Computed values

Within r²SCAN, WSnS4 (space group P-6m2) (remark: doubtful: it includes the strain energy of another functional's geometry) is found to have a heat of formation of -0.45 eV atom⁻¹. VAlO2Se2 (space group P-6m2) was studied in PBE+D3(BJ), where its max. atomic spin moment ms equals 0.389 Bohr magnetons. Within GFN1-xTB (tight binding), WMoS3Se (space group P3m1) (+0.5% biaxial strain in the (0001) plane) is found to have an atomic volume of 17.9 A^3/atom. Measurements on CrNiO4 (Cmcm) find a volume of 11.51 Å³/atom (diffraction). CrNiO4 (space group Cmcm) was studied in GGA-PBEsol, where its atomic volume equals 11.1 A^3/atom. Within GGA-PBE, GaAl2SbAs2 (space group I-4m2) is found to have an electron band mass of 0.06 m_e. lithium niobite (NbLiO2) (at a pressure of 1.5 GPa) was studied in PBE+SOC, where its electron band mass equals 1.65 m_e. Cu5Fe3 (space group Pmm2) was studied in PW91, where its density of states within about 0.2 eV of the Fermi energy equals 0.665 states/eV per atom, its near-EF spin polarization equals -49.95 % and its max. atomic spin moment ms equals 2.626 Bohr magnetons. Within GGA-PBE, Co10B4CTe (space group I422) is found to have a density of states within about 0.4 eV of the Fermi energy of 0.955 states/eV per atom, a near-EF spin polarization of -22.55 % and a max. atomic spin moment ms of 0.435 Bohr magnetons. ScGa5N6 (space group R3) was studied in GGA-PBEsol, where its θD from elastic constants equals 563.1 K. RuB2 (space group Pmmn) (ε_biax = +0.8% in the (001) plane) was studied in r²SCAN, where its minimum optical phonon frequency ω_min at the Γ point (imaginary modes negative) equals 135.2 cm^-1. Within PW91, VNbLi2F6 (space group R3) (shear strain of +3.38% between the [0001] and [11-20] directions) (remark: doubtful) is found to have a calculated lowest direct bandgap of 0.489 eV. Experimentally, ScN (Fm-3m) has a formation enthalpy of -67.5 kcal/mol. Within GGA-PBE, layered hexagonal ScN is found to have a heat of formation of -1.83 eV atom⁻¹. Within GGA-PBEsol, VTaSe5 (space group Pm) is found to have a crystallographic density Dx of 5.365 g/cm3, a nearest-neighbor distance averaged over all atoms of 2.382 Å, a lattice parameter along the a axis of 6.551 Å, a unit cell dimension b of 3.884 Å, a unit-cell parameter c of 7.625 Å and a cell angle beta (conventional cell) of 90.70 degrees. ordered Hf0.5Zr0.5O2 (space group P-4m2) was studied in PET-MAD-S 1.6 (machine-learned potential), where its atomic volume equals 11.2 A^3/atom. AgW2 (space group Cmmm) was studied in GGA-PBE, where its atomic volume equals 16.4 A^3/atom. A two-dimensional (2D) nanosheet of ScLaGeI2 was studied in GGA-PBEsol (remark: doubtful), where its E_vac − E_VBM equals 4.66 eV. Within GGA-PBEsol, Al2GaInS5O (space group P1) is found to have a distance from In to its farthest first-shell neighbor of 2.637 Å. Within PBE+D3(BJ), TiSSe (space group P3m1) is found to have a heat of formation of -1.27 eV atom⁻¹. Within GW (G0W0@PBE), WMo3Te8 (space group Pmm2) (+1.6% biaxial strain in the (010) plane, other dimensions held) is found to have a calculated lowest direct bandgap of 1.131 eV. Ga5P3As2 (space group R3m) was studied in PET-MAD-S 1.6 (machine-learned potential), where its minimum optical phonon frequency ω_min at the Γ point (imaginary modes negative) equals 51.02 cm^-1. Within MACE-MPA-0 (machine-learned potential), SnZnSe2 (space group P4mm) (remark: doubtful: it includes the strain energy of another functional's geometry) is found to have a heat of formation of -0.26 eV atom⁻¹. Within GGA-PBEsol, Co3RuSi4 (space group R3) is found to have a density of states within about 0.2 eV of the Fermi energy of 0.594 states/eV per atom, a near-EF spin polarization of -38.45 % and a max. atomic spin moment ms of 0.256 Bohr magnetons. Gd4S3Br6 (space group C2/c) was studied in PBE+U, where its magnetization M equals 0.00 μ_B/atom. PbSi5C3Ge3 (space group Cm) was studied in SevenNet-0 (machine-learned potential), where its minimum optical phonon frequency ω_min at the Γ point (imaginary modes negative) equals 41.16 cm^-1.